First-principles data

compound & space group & theory & result & measured \\
\hline
Au & No. 229 & DFT (PBEsol) & V/N 17 Å³/atom & Au (Fm-3m): volume 16.88 Å³/atom (293 K, diffraction) \\
gallium tantalum niobium oxide Ga4Ta3NbO16 & No. 5 & HSE06 hybrid DFT & E_f -2.5 eV per atom & - \\